[r2SCAN+rVV10] Pt3P7 (space group Pc, monoclinic): volume = 16.2 Å³ per atom
[r2SCAN+U] dicalcium ferrite (space group P-3m1, trigonal): volume = 12.8 Å³ per atom; vs experiment: Ca2Fe2O5 (Pnma): volume 12.38 Å³/atom (diffraction)